## Mg3ZnO4 (R-3m), -3% biaxial strain in the (0001) plane
PBE results
volume: 9.3 Å³/atom

## Mg4TeSe3 (R3m), biaxially strained by -1% in the (0001) plane
PBE results
hole mass (harmonic mean over directions): 0.492 m_e
energy relative to the unstrained cell: 1.389 meV/atom
mean in-plane stress, positive in tension: -0.783 GPa

## In2Te2S, two-dimensional crystal
r²SCAN results
density of states within about 0.2 eV of the Fermi level: 0.321 states/eV per atom

## ZnSiSe3 (Cm), P = 0.5 GPa
rVV10 results
remark: doubtful
mean electron effective mass: 1.03 m_e

## wurtzite MgTe, biaxially strained by +3% in the (10-10) plane
PBEsol results
remark: without LO-TO splitting
highest zone-center phonon frequency: 255 cm-1

## MgSiO3 (R32)
PBE results
volume: 8.9 Å³/atom
observed: MgSiO3 (Pbca): volume = 10.41 Å³/atom (diffraction)

## magnesium zinc selenide MgZnSe2 (R3m)
PBEsol results
hole mass (harmonic mean over directions): 0.331 m_e
shear modulus (Hill average): 19.78 GPa
Young's modulus (Hill average): 53.03 GPa
elastic constant C11: 87.88 GPa
elastic constant C12: 40.69 GPa

## SnS, sheet, -1.5% biaxial strain in its plane
LDA results
energy relative to the unstrained cell: 2.264 meV/atom
mean in-plane stress, positive in tension: -0.584 N/m

## Pb2ScTaO6 (Amm2)
vdW-DF results
remark: doubtful: it includes the strain energy of another functional's geometry
formation energy: -2.59 eV/atom

## gallium aluminum phosphide GaAl2P3 (Cc)
PBE results
energy relative to the Imm2 order: -0.026 meV/atom

## As3N5 (Imm2), -1.2% biaxial strain in the (100) plane
r²SCAN results
mean electron effective mass: 0.26 m_e

## CdHgI4 (P-4m2)
PBE+D3 results
calculated smallest direct gap: 1.562 eV

## niobium phosphide NbP (I4_1md), biaxially strained by +1.5% in the (100) plane
PBEsol results
lowest optical phonon at the zone centre (negative if imaginary): 181.9 cm⁻¹

## hafnium molybdenum nitride HfMoN2 (P-6m2)
PBEsol results
volume: 12.3 Å³/atom

## beta-CrPO4 (Cmcm)
HSEsol results
remark: not the ground state
calculated band gap: 3.44 eV

## ScTaCd2As2 (F222)
r²SCAN results
remark: doubtful: it includes the strain energy of another functional's geometry
formation energy: -0.08 eV/atom

## intermetallic Mn2FeNi9 (Cmmm), biaxially strained by +1% in the (001) plane
MACE-MPA-0 (machine-learned potential) results
volume: 11.4 Å³/atom

## potassium silver bromide KAgBr2 (P-3m1), P = 2 GPa
r²SCAN results
volume: 27.6 Å³/atom

## Cd6S3Se2Te (Cm), -0.5% uniaxial strain along [100]
LDA results
lattice constant a: 15.53 Å
lattice constant b: 4.224 Å
lattice constant c: 10.06 Å
density: 5.517 g/cm³
mean distance to the nearest neighbour: 2.540 Å
shortest distance from Cd to its first shell of neighbours: 2.488 Å

## Cd2SeTe (P-4m2)
bond-order (force field) results
energy relative to the R3m structure: -8.98 meV/atom

## InGaAsSb (R3m)
PBE results
remark: without LO-TO splitting
highest zone-center phonon frequency: 229 cm-1

## cadmium zinc tungsten oxide CdZnW2O8 (P2), +2.4% [100] uniaxial strain, lateral dimensions fixed
PBEsol results
uniaxial stress, positive in tension: 4.620 GPa

## SbI3, two-dimensional crystal, +0.8% in-plane biaxial strain
LDA results
electron affinity: 3.94 eV

## tungsten zirconium selenide W3ZrSe8 (Pmm2), uniaxial strain ∥ [001]: +1%
GFN1-xTB (tight binding) results
volume: 20.1 Å³/atom

## Sc4O3S3 (P2/m), P = 16 GPa
r²SCAN+D3(BJ) results
volume: 13.5 Å³/atom

## lithium silver chloride LiAgCl2 (R-3m)
PBE+D3(BJ) results
mean electron effective mass: 0.39 m_e

## Mg4TeSeS2 (Cm)
SevenNet-l3i5 (machine-learned potential) results
bulk modulus: 44 GPa

## intermetallic CuAgIn5Sn (P4mm), P = 1 GPa
PBEsol results
calculated band gap: 0.00 eV

## NaFeBO3 (C2/c)
r²SCAN results
largest spin moment on one atom: 3.640 μB

## intermetallic Na2Mg5Sn3 (I4/mmm), biaxially strained by +2.25% in the (001) plane
PBEsol results
density of states within about 0.2 eV of the Fermi level: 0.310 states/eV per atom
energy relative to the unstrained cell: 1.824 meV/atom
mean in-plane stress, positive in tension: 0.482 GPa

## yttrium gallium nitride YGa5N6 (P3m1)
r²SCAN results
volume: 12.6 Å³/atom

## yttrium scandium gallium nitride YScGaN3 (Pmmm)
PET-MAD-S 1.6+D3(BJ) (machine-learned potential) results
formation energy: -1.42 eV/atom